DFT results

cubic Zr2MoAu (Fm-3m), on the lattice of Ti2MoAu; BEEF-vdW; lowest q = 0 optical phonon frequency ν_opt (minus sign if imaginary) 171.3 cm⁻¹
tetragonal Sc3MgAg2 (P4/mmm); AM05; cell volume per atom 20.4 Å³ per atom
tetragonal MgZn3O4 (P-4m2); vdW-DF2; calculated E_gap 1.17 eV [experiment: MgZn3O4 (alloy, P63mc): band gap = 3.83 eV (film, optical absorption)]
trigonal SrCr2Sb2 (P-3m1); MS-B86bl; E_f -0.26 eV atom⁻¹
orthorhombic SrIrNi (Imma); PBEsol+DMFT; largest screened d-shell local moment in the paramagnetic phase 0.175 μ_B; max. instantaneous d moment 0.982 μ_B; quasiparticle mass renormalization 1.443
tetragonal CsInSe2 (I-4m2), on the lattice of CsInTe2; MACE-MPA-0 (machine-learned potential) (remark: without LO-TO splitting); highest-frequency Γ mode without LO–TO splitting 162 cm⁻¹
trigonal Sn3Ge2Si3 (P3m1), at 0.5 GPa; DFT (LDA); cell volume per atom 25.2 Å³ per atom
tetragonal LiAgB2Se4 (I-4), on the lattice of LiAgB2S4; DFT-HSE06; calculated E_gap 2.35 eV
tetragonal SrPtSn2Si (I4mm); MS1; E_f -0.61 eV atom⁻¹
rhombohedral BaCN2 (R-3m), +1% biaxial strain in the (0001) plane; DFT-r2SCAN; strain energy per atom 0.684 meV/atom; mean in-plane stress (negative in compression) 0.700 GPa
orthorhombic Cu2SiS3 (Cmc2_1); PBE0-1/3; lowest q = 0 optical phonon frequency ν_opt (minus sign if imaginary) 64.87 cm⁻¹
α-Sr2VO4, +1.6% biaxial strain in the (100) plane; DFT-r2SCAN; lowest q = 0 optical phonon frequency ν_opt (minus sign if imaginary) 120.7 cm⁻¹
trigonal TiMo3Si2C6 (P3m1); DFT-PBEsol; lowest q = 0 optical phonon frequency ν_opt (minus sign if imaginary) 44.35 cm⁻¹
orthorhombic Sn2HfSiO8 (Cmmm); DFT-PBEsol; cell volume per atom 11.1 Å³ per atom
Cs2TiBr5I (I4mm), -1% biaxial strain in the (110) plane; DFT-HSE06; calculated E_gap 2.28 eV
Mo2N (R-3m); DFT-HSE06; lowest q = 0 optical phonon frequency ν_opt (minus sign if imaginary) 133.0 cm⁻¹
orthorhombic CaO2 (Cmcm); DFT-r2SCAN; unit cell dimension a 4.479 Å; unit-cell edge length b 8.215 Å; c-axis length 4.558 Å; calculated density 2.855 g/cm^3; mean nearest-neighbor separation 1.789 Å [experiment: CaO2 (I4/mmm): density = 3.23 g/cm³]
tetragonal Al4NPAs2 (P-42m); HSE12s; C33 156.5 GPa; C44 73.83 GPa; ν_H 0.258; hardness (Vickers, empirical estimate) 8.913 GPa; longitudinal sound speed in the polycrystalline material 7.258 km s⁻¹; S-wave velocity of the polycrystalline material 4.144 km s⁻¹
orthorhombic YTi3 (Cmcm), on the lattice of ScTi3; DFT-r2SCAN; EPC constant λ 0.430; mean free path of electrons at 300 K 2.971 nm
BaRuP (P4/nmm); WC; calculated E_gap 0.00 eV
trigonal RhNi2Al3 (P-3m1); DFT-PBEsol; near-Fermi-level density of states (DOS, window half-width ≈ 0.2 eV) 0.554 states/eV per atom; Voigt–Reuss–Hill shear modulus 54.39 GPa; E_VRH 148.5 GPa; C11 310.7 GPa; C12 135.0 GPa; C13 103.8 GPa
orthorhombic MgCa2S3 (Immm); DFT-r2SCAN; S-wave velocity of the polycrystalline material 4.126 km s⁻¹; Debye temperature Θ_D from the average sound velocity 490.3 K
tetragonal TaPd (P4/nmm); DFT-r2SCAN; unit cell dimension a 3.291 Å; c-axis length 6.073 Å; calculated density 14.51 g/cm^3; mean nearest-neighbor separation 2.698 Å
tetragonal ErLuV2O8 (I-4); PET-OMat-S (machine-learned potential); lowest q = 0 optical phonon frequency ν_opt (minus sign if imaginary) 106.5 cm⁻¹